DFT results

- Hf3Ir2Sn3 (P-62m): r²SCAN shortest Hf–Ir bond length 2.83 Å, shortest Ir–Sn bond length 2.89 Å
- SnGe (P63mc): r²SCAN Re(ε) at 633 nm 21, ε2 at 633 nm 11
- Br7Fe2K2 (P-1): r2SCAN+U+rVV10 volume 33 Å³ per atom
- CdGeIrO6 (P-31c): r²SCAN me* (∥ ab) 1.3 m_0, electron m* (∥ c) 14 m_0
- Ca2BiInO6 (R-3): r²SCAN Vzz at the O nucleus 10.4 ×10²¹ V/m², O-site field-gradient asymmetry parameter 0.08, magnitude of CQ(O) 6.43 MHz, highest O NQR frequency 1.93 MHz
- MgHgO2 (C2/c): r²SCAN mn* at 5° to the bc-plane normal 0.29 m_0, conduction-band effective mass along b 0.83 m_0, me* (5° from [001]) 0.88 m_0
- AuCu3-type Ga3Sc: r²SCAN volume 17 Å³ per atom [experimental value: volume = 17.17 Å³/atom (diffraction)]
- InKO8Se2 (R-3): r²SCAN conduction-band effective mass 0.56 m_0
- CuO10U3 (P-1): r²SCAN elastic constant C11 133 GPa, elastic constant C12 77.1 GPa, elastic constant C13 74.8 GPa, elastic constant C22 146 GPa, elastic constant C23 95.0 GPa, elastic constant C33 183 GPa
- MgPdRhZn (F-43m): r²SCAN reflectance at 450 nm 50 %, reflectance at 550 nm 56 %, reflectance at 633 nm 56 %, reflectance at 650 nm 57 %
- BiPd3Sb2 (Cmcm): r²SCAN lightness (L*) 87, a* value 0.00, CIELAB b* 9, chroma C* 9
- CaPt2Si2Zn (P-3m1): r²SCAN ε2^inter(3 eV) 9.1, ε2^inter(5 eV) 6.2
- HoNa2S4Tm (P2/m): r2SCAN shifted to the HSE06 gap (remark: 4f levels left out) photon energy hν at the 1 per micron onset of direct absorption 4.09 eV, theoretical absorption edge offset above Eg 0.85 eV, photon energy hν at the 10 per micron onset of direct absorption 4.16 eV, α at 589 nm (direct transitions only) 0.00 per μm, ideal PCE at 0.5 μm absorber thickness (direct transitions only) 0.0 %
- InSb3 (P4/nmm): r2SCAN+rVV10 Re(ε) at 633 nm -6.9, ε2 at 633 nm 27
- YHfCu2 (P4/mmm): r²SCAN plasma energy ħω_p 4.13 eV, root-mean-square Fermi velocity 4.07 ×10⁵ m/s, ρ0λ product 12.7 ×10⁻¹⁶ Ω m², min. plasma freq. 2.92 eV, highest plasma frequency ωp in any direction 4.61 eV, product of resistivity and electron mean free path along the most favourable axis 10.3 ×10⁻¹⁶ Ω m²
- weberite-type NbNd3O7 (Pnma): r²SCAN Nd 5d orbital occupancy per atom 1.2, occupied Nd 5d band center relative to the valence band maximum -2.21 eV, Nb 4d orbital occupancy per atom 2.5, occupied Nb 4d band center relative to the valence band maximum -3.75 eV, O 2p orbital occupancy per atom 4.9, occupied O 2p band center relative to the valence band maximum -1.85 eV